Simulation summary

We ran PBE+D3(BJ) on CsNaS (P4/nmm) and found that its volume is 29 Å³ per atom. Experiment gives CsNaS (P4/nmm) a volume of 30.43 Å³/atom (diffraction).
When Ge2NbSi2W (Cmmm, No. 65) is calculated with PET-OMat-S (machine-learned potential), the volume is 15 Å³ per atom.
When Ag2AsBa2Bi (P-3m1, No. 164) ((2,2) superlattice) is calculated with PET-MAD-S 1.6 (machine-learned potential), the volume is 31 Å³ per atom.
We ran rev-vdW-DF2 on Re2SSeTe2 (P3m1, No. 156) and found that its volume is 21 Å³ per atom.
When AsBaNi2P (Cmmm, No. 65) ((1,1) superlattice) is calculated with PBE, the volume is 20 Å³ per atom.
We ran PBEsol on CuPt-ordered Ga2PAs (R3m) and found that its volume is 21 Å³ per atom.
We ran PET-OMat-S (machine-learned potential) on CoNiPdPt (Pmmm, No. 47) and found that its volume is 13 Å³ per atom.
When MoS3SeW (P3m1, No. 156) ((2,2) superlattice) is calculated with PET-OMat-S+D3(BJ) (machine-learned potential), the volume is 18 Å³ per atom.
When rock-salt calcium monotelluride (Fm-3m, No. 225) is calculated with PBEsol, the volume is 31 Å³ per atom. In the lab, it shows a volume of 31.93 Å³/atom (diffraction).
When Hg2STe2Zn (P3m1, No. 156) is calculated with PET-MAD-S 1.6 (machine-learned potential), the volume is 30 Å³ per atom.
We ran PBEsol on Mg2O6SiSn (R3, No. 146) and found that its volume is 10 Å³ per atom.
We ran PBE on AgF2Li (P63/mmc, No. 194) and found that its volume is 12 Å³ per atom.
We ran PBE on CuFe2Ni4Pt (P2/m, No. 10) ((1,1) superlattice) and found that its volume is 12 Å³ per atom.
When Co2Ni4PdPt (P2/m, No. 10) ((2,2) superlattice) is calculated with PBEsol, the volume is 12 Å³ per atom.
We ran PET-MAD-S 1.6 (machine-learned potential) on Ge2Si2TaZr (C2, No. 5) ((1,1) superlattice) and found that its volume is 16 Å³ per atom.
We ran PBEsol on BiNa6P (P-6m2, No. 187) ((1,1) superlattice) and found that its volume is 27 Å³ per atom.